Simulation summary

With PBEsol, we obtain for CaLa2Te3 [P-3m1] (+5.4% shear strain between [0001] and [1-100]) a minimum optical phonon frequency ω_min at the Γ point (imaginary modes negative) of 67.83 cm⁻¹.
With HISS, we obtain for orthorhombic Cu2ZnHfS2Te2 [Fmm2] (at 4 GPa) a computed electronic band gap of 1.53 eV.
With TPSS, we obtain for Ba4BiTe2I [I4/mmm] a reciprocal of the direction-averaged inverse hole effective mass of 0.349 m_e.
Calculations on tetragonal LaTiSiGe2 [I-4m2] with r2SCAN yield a cell volume per atom of 20.1 Å³/atom.
With r2SCAN, we obtain for monoclinic OsRuSe4 [P21/c] a mass density of 9.447 g cm⁻³, a mean nearest-neighbour distance of 2.483 Å, a length of lattice vector a of 5.976 Å, a length of lattice vector b of 5.976 Å, a lattice parameter c of 5.976 Å and a β (conventional cell) of 90.11 deg.
Calculations on tetragonal GeSiO4 [I41md] (+1% uniaxial strain along [110]) with HSE06 yield a computed electronic band gap of 5.26 eV.
With LDA, we obtain for monoclinic NbSn2PtSe8 [P2/m] (remark: doubtful: it relaxed to a cell whose proportions differ from the given one's by over 8%) a D(E) averaged from about 0.4 eV below to about 0.4 eV above E_F of 0.430 states/eV per atom.
Calculations on tetragonal CdMgSn [P4/nmm] (on the lattice of CdMnSn) with rVV10 yield a D(E) averaged from about 0.4 eV below to about 0.4 eV above E_F of 0.385 states/eV per atom and a maximum phonon frequency at Γ (simulation cell) of 278.6 cm⁻¹.
Calculations on trigonal Pb5SnS5Te [P3m1] (-3% biaxial strain in the (11-20) plane, other dimensions held) with r2SCAN+rVV10 yield a minimum optical phonon frequency ω_min at the Γ point (imaginary modes negative) of 25.88 cm⁻¹.
Measurements on CaCO3 (R-3c) find a volume of 12.25 Å³/atom (297 K, diffraction). Calculations on monoclinic CaCO3 (calcium carbonate) [C2/m] with HISS+SOC yield a cell volume per atom of 11.8 Å³/atom.
Calculations on tetragonal VRu2Zn [P4/mmm] (at 16 GPa) with vdW-DF3-opt2 yield a cell volume per atom of 12.5 Å³/atom.
Experimentally, Ba2SnO4 (I4/mmm) has a volume of 16.17 Å³/atom (diffraction). Calculations on Ruddlesden-Popper barium orthostannate [I4/mmm] with MS1 yield a cell volume per atom of 16.6 Å³/atom.
As measured, unstrained Ti2Ag (MoSi2 type (C11b), I4/mmm) has a = 2.96, c = 11.85 Å (converted to the accepted unit cell). With r2SCAN, we obtain for Ti2Ag [I4/mmm] (-1% uniaxial strain along [001]) a length of lattice vector a of 2.955 Å, a lattice parameter c of 11.72 Å, a mass density of 6.607 g cm⁻³, a mean nearest-neighbour distance of 2.825 Å, a shortest Ti–neighbor distance in the first coordination shell of 2.789 Å and a longest Ti–neighbour distance in the first coordination sphere of 2.955 Å.
As measured, YBaCuFeO5 (alloy, P4/mmm) has a highest zone-centre phonon of 675 cm⁻¹ (300 K, Raman). Calculations on tetragonal YBaCuFeO5 [P4mm] with PET-OMat-S (machine-learned potential) (remark: not the ground state; without LO-TO splitting) yield a highest-frequency Γ mode without LO–TO splitting of 599 cm⁻¹.
With PBEsol, we obtain for CrReFeAl [Pmmm] (remark: doubtful) a D(E) averaged from about 0.4 eV below to about 0.4 eV above E_F of 0.992 states/eV per atom.
Calculations on Zn5Ag [P4/mmm] with PET-OMat-S (machine-learned potential) (remark: without LO-TO splitting) yield a highest-frequency Γ mode without LO–TO splitting of 161 cm⁻¹.
Calculations on SrCaMgPAs [Cmc21] with PBEsol (remark: doubtful) yield a low-frequency dielectric constant of 16.0.
Calculations on hexagonal WPt5 [P-62m] with HSE06 yield a cell volume per atom of 15.1 Å³/atom.
As measured, Rh2CuSn (Fm-3m) has a volume of 14.51 Å³/atom (diffraction). Calculations on Heusler Rh2CuSn [Fm-3m] with r2SCAN+rVV10 yield a cell volume per atom of 14.4 Å³/atom.
With PET-OMat-S (machine-learned potential), we obtain for tetragonal Pt8Ag [I4/mmm] a minimum optical phonon frequency ω_min at the Γ point (imaginary modes negative) of 87.86 cm⁻¹.
Calculations on rhombohedral B5PAsSb3 [R3m] (-0.75% biaxial strain in the (10-10) plane) with HSE06 yield a computed electronic band gap of 1.04 eV.
With PBEsol+D3(BJ), we obtain for cubic AgSnSb [F-43m] (+2.25% uniaxial strain along [001]) an E(ε) − E(0) of 1.594 meV atom⁻¹ and an axial stress under uniaxial loading (tensile positive) of 1.217 GPa.
With HSE12s, we obtain for beta-tin (-3.6% uniaxial strain along [100]) (remark: doubtful) an E(ε) − E(0) of 6.701 meV atom⁻¹.
With r2SCAN, we obtain for monoclinic Tl2PdHgI6 [C2/m] a ΔH_f of -0.62 eV atom⁻¹.
Calculations on tetragonal BaZn2Si2 [I4/mmm] with PBEsol yield a ρλ along the c-axis of 34.05 10⁻¹⁶ Ω m².
With PBEsol, we obtain for rhombohedral Hg4Be3Se2Te5 [R3m] a Hill-averaged shear modulus G_H of 17.64 GPa, a Young's modulus E in the Hill approximation of 47.23 GPa, a C11 of 65.93 GPa, a C12 of 34.49 GPa, a C13 of 36.29 GPa and a C33 of 104.6 GPa.
Calculations on tetragonal In5P2As3 [I-4m2] with r2SCAN yield a minimum optical phonon frequency ω_min at the Γ point (imaginary modes negative) of 46.09 cm⁻¹, an isotropic average of the lattice thermal conductivity tensor at 300 K of 22.87 W/(m K), a basal-plane (⊥ c) lattice thermal conductivity at T = 300 K of 25.49 W/(m K) and an average lattice thermal conductivity of the isotopically pure crystal at 300 K of 22.91 W/(m K).
Calculations on NaScBi2O6 [R3] (+1.5% biaxial strain in the (0001) plane) with PBEsol yield a minimum optical phonon frequency ω_min at the Γ point (imaginary modes negative) of 110.4 cm⁻¹.
With r2SCAN, we obtain for tetragonal ZrWCoSi2 [I-4m2] (+1.5% biaxial strain in the (110) plane) an ε_⊥ (normal to the (110) plane) of -0.974 %.
With r2SCAN, we obtain for orthorhombic lanthanum scandate (remark: without LO-TO splitting) a highest-frequency Γ mode without LO–TO splitting of 669 cm⁻¹.
Calculations on orthorhombic Cs2HgClBr3 [Immm] with PBEsol (remark: without LO-TO splitting) yield a highest-frequency Γ mode without LO–TO splitting of 186 cm⁻¹.
Calculations on tetragonal NbSi4C5 [I-4m2] with r2SCAN yield a ΔH_f of -0.13 eV atom⁻¹.